First-principles data

formula, symmetry, functional, remark, result, observed
WCo6Al, Fm-3m, r²SCAN, -, largest atomic magnetic moment 1.40 μ_B; μ_0M 0.00 T; magnitude of the spin polarisation P at the Fermi energy 0.00 %; magnetic energy difference ΔE = E_other − E_FM (lowest-energy other order) -7 meV per magnetic atom, -
CoSr₂N₂, No. 139, r²SCAN, -, largest atomic magnetic moment 2.06 μ_B; μ_0M 0.00 T; magnetic energy difference ΔE = E_other − E_FM (lowest-energy other order) -11 meV per magnetic atom, -
NiMg₅Cu₂O₈, No. 123, r2SCAN+U, -, largest atomic magnetic moment 1.67 μ_B; μ_0M 0.00 T; magnitude of the spin polarisation P at the Fermi energy 100 %; magnetic energy difference ΔE = E_other − E_FM (lowest-energy other order) -48 meV per magnetic atom, -
La4IrO7, C2/m, r²SCAN, the magnetic order is undecided, largest atomic magnetic moment 0.17 μ_B; μ_0M 0.02 T; magnitude of the spin polarisation P at the Fermi energy 26 %; magnetic energy difference ΔE = E_other − E_FM (lowest-energy other order) 0.0 meV per magnetic atom, -
V₂AlScO₆, No. 146, HSE06, -, largest atomic magnetic moment 1.54 μ_B; μ_0M 0.00 T; magnetic energy difference ΔE = E_other − E_FM (lowest-energy other order) -9 meV per magnetic atom, -
PaMnGe, Pnma, r²SCAN, the magnetic order is undecided, largest atomic magnetic moment 3.23 μ_B; magnetic energy difference ΔE = E_other − E_FM (lowest-energy other order) 4 meV per magnetic atom, -
Al2CrTe4, P-3m1, r2SCAN+rVV10, the magnetic order is undecided, largest atomic magnetic moment 3.72 μ_B; μ_0M 0.22 T; magnitude of the spin polarisation P at the Fermi energy 87 %; magnetic energy difference ΔE = E_other − E_FM (lowest-energy other order) 2 meV per magnetic atom, -
Nb₄Ni₅O₁₅, No. 147, HSE06, -, largest atomic magnetic moment 1.71 μ_B; μ_0M 0.00 T; magnetic energy difference ΔE = E_other − E_FM (lowest-energy other order) -7 meV per magnetic atom, -
V₂MnF₁₂, No. 4, r2SCAN+U+rVV10, the magnetic order is undecided, largest atomic magnetic moment 4.17 μ_B; μ_0M 0.32 T; magnetic energy difference ΔE = E_other − E_FM (lowest-energy other order) 0.0 meV per magnetic atom, -
FeHf₅Sb₂, No. 140, r²SCAN, -, largest atomic magnetic moment 2.52 μ_B; μ_0M 0.18 T; magnitude of the spin polarisation P at the Fermi energy 15 %; magnetic energy difference ΔE = E_other − E_FM (lowest-energy other order) 9 meV per magnetic atom, -
AgTa2Se4, Pmc21, r²SCAN, -, largest atomic magnetic moment 0.26 μ_B; μ_0M 0.00 T; magnitude of the spin polarisation P at the Fermi energy 0.00 %; magnetic energy difference ΔE = E_other − E_FM (lowest-energy other order) -21 meV per magnetic atom, -
Sr6MgFe2WO14, C2, r2SCAN+U, the magnetic order is undecided, largest atomic magnetic moment 3.68 μ_B; μ_0M 0.30 T; magnetic energy difference ΔE = E_other − E_FM (lowest-energy other order) 0.0 meV per magnetic atom, -
AlCo₂C, No. 123, r²SCAN, -, largest atomic magnetic moment 0.57 μ_B; μ_0M 0.00 T; magnitude of the spin polarisation P at the Fermi energy 0.00 %; magnetic energy difference ΔE = E_other − E_FM (lowest-energy other order) -10 meV per magnetic atom, -
Na₂Ca₆Mn₈Si₁₅H₃O₄₅B, No. 1, r2SCAN+U, -, largest atomic magnetic moment 4.24 μ_B; μ_0M 0.00 T; magnetic energy difference ΔE = E_other − E_FM (lowest-energy other order) -11 meV per magnetic atom, -
ZnMnRbAs₂, No. 131, r²SCAN, -, largest atomic magnetic moment 3.88 μ_B; μ_0M 0.38 T; magnitude of the spin polarisation P at the Fermi energy 100 %; magnetic energy difference ΔE = E_other − E_FM (lowest-energy other order) 47 meV per magnetic atom, -
Al₂Cu₇O₁₀, No. 2, r2SCAN+U+rVV10, -, largest atomic magnetic moment 0.67 μ_B; magnetic energy difference ΔE = E_other − E_FM (lowest-energy other order) -46 meV per magnetic atom, -
GaCo₂Ge, No. 4, r²SCAN, -, largest atomic magnetic moment 0.74 μ_B; μ_0M 0.28 T; magnitude of the spin polarisation P at the Fermi energy 48 %; magnetic energy difference ΔE = E_other − E_FM (lowest-energy other order) 24 meV per magnetic atom, -
Fe3Ni4Sb4, P-43m, r²SCAN, -, largest atomic magnetic moment 3.28 μ_B; μ_0M 0.71 T; magnitude of the spin polarisation P at the Fermi energy 24 %; magnetic energy difference ΔE = E_other − E_FM (lowest-energy other order) 31 meV per magnetic atom, -
MAB phase manganese aluminum boride, -, r²SCAN, -, largest atomic magnetic moment 2.39 μ_B; μ_0M 0.00 T; magnitude of the spin polarisation P at the Fermi energy 0.00 %; magnetic energy difference ΔE = E_other − E_FM (lowest-energy other order) -126 meV per magnetic atom, "ordered moment = 0.71 μB (for Mn, 1.6 K, neutron powder diffraction)"
Ta₃MnS₆, No. 36, r2SCAN+rVV10, -, largest atomic magnetic moment 4.03 μ_B; μ_0M 0.00 T; magnitude of the spin polarisation P at the Fermi energy 0.00 %; magnetic energy difference ΔE = E_other − E_FM (lowest-energy other order) -6.3 meV per magnetic atom, -
RbSr₄GdAg₆As₆O₂₄, No. 2, r²SCAN, the magnetic order is undecided, largest atomic magnetic moment 6.85 μ_B; μ_0M 0.13 T; magnetic energy difference ΔE = E_other − E_FM (lowest-energy other order) 0.0 meV per magnetic atom, -
Mg2VO3, I4/mmm, r²SCAN, -, largest atomic magnetic moment 2.12 μ_B; μ_0M 0.00 T; magnetic energy difference ΔE = E_other − E_FM (lowest-energy other order) -253 meV per magnetic atom, -
alpha-CuV2O6, P-1, r2SCAN+U+rVV10, -, largest atomic magnetic moment 0.71 μ_B; μ_0M 0.00 T; magnetic energy difference ΔE = E_other − E_FM (lowest-energy other order) -6 meV per magnetic atom, "ordered moment = 0.72 μB (for Cu, assuming one of two possible magnetic structures, extrapolated to 0 K, by neutron diffraction, on a powder)"
CrTi₂C₃, No. 194, r²SCAN, -, largest atomic magnetic moment 0.62 μ_B; μ_0M 0.00 T; magnitude of the spin polarisation P at the Fermi energy 0.00 %; magnetic energy difference ΔE = E_other − E_FM (lowest-energy other order) -8 meV per magnetic atom, -